DFT results

Compound & Space group & Case & Functional & Volume [Å³/atom] & measured \\
\hline
tau-MnAl & P4/mmm & - & PBE & 13.2 & - \\
B1 GaN & - & -0.8% uniaxial strain along [111] & r2SCAN & 9.4 & unstrained GaN (P63mc): volume 11.52 Å³/atom (diffraction) \\
Al$_{3}$CuAg & P3m1 & - & PET-OMat-S (machine-learned potential) & 16.6 & - \\
AlScY$_{2}$O$_{6}$ & P$\bar{6}$m2 & - & r2SCAN & 12.7 & - \\
alpha-NaS & - & - & PBEsol & 21.9 & NaS (R-3m): volume 26.23 Å³/atom (diffraction) \\
Cu2TlTe2 & I4/mmm & -0.5% biaxial strain in the (001) plane & PBE & 25.4 & - \\
ordered Zr$_{0.5}$Ti$_{0.5}$MoSi$_{2}$ & Pmm2 & -2% uniaxial strain along [001] & PBE & 15.7 & - \\
cubic perovskite AlYO$_{3}$ & Pm$\bar{3}$m & - & PBEsol+D3(BJ)-ATM & 9.8 & AlYO3 (P63/mmc): volume 12.34 Å³/atom (diffraction) \\
AlB$_{2}$N$_{3}$ & Cmc2$_{1}$ & at 8 GPa & PET-MAD-S 1.6 (machine-learned potential) & 7.0 & - \\
ordered MgSn$_{0.5}$Si$_{0.5}$O$_{3}$ & R3 & - & r²SCAN+rVV10 & 9.8 & - \\
RuHf$_{3}$N$_{4}$ & R$\bar{3}$m & - & PBE & 11.2 & - \\
Heusler FeCo2Ge & Fm-3m & - & PBEsol & 11.3 & - \\
Co$_{3}$V & I4/mmm & - & PBEsol & 10.6 & Co3V (P6/mmm): volume 11.21 Å³/atom (diffraction) \\
Mg2TlAl & F-43m & - & PBE & 23.1 & - \\
monoclinic HfO2 & P21/c & - & PBE & 11.8 & volume 11.53 Å³/atom (diffraction) \\
SnGeSe2 & Cmc21 & - & vdW-DF-cx & 25.8 & - \\
NbTi & Cmmm & - & PBE & 17.6 & - \\
VNbO4 & Cmmm & - & MACE-MPA-0 (machine-learned potential) & 11.6 & - \\
VTiNb$_{2}$O$_{8}$ & Cm & -2.4% biaxial strain in the (001) plane & MACE-MPA-0 (machine-learned potential) & 13.1 & - \\
TiNb2TaC4 & P2/m & - & PBEsol & 10.7 & - \\
LiInO2 & I41/amd & - & PBE & 11.3 & - \\
ordered Ga$_{0.5}$Al$_{0.5}$As$_{0.5}$Sb$_{0.5}$ & R3m & - & PBE & 26.7 & - \\
ordered Sc$_{0.5}$In$_{0.5}$N & R$\bar{3}$m & +3.6% biaxial strain in the (0001) plane & PBEsol & 12.5 & - \\
Ga$_{3}$B$_{2}$N$_{5}$ & I$\bar{4}$m2 & - & SevenNet-l3i5 (machine-learned potential) & 9.2 & - \\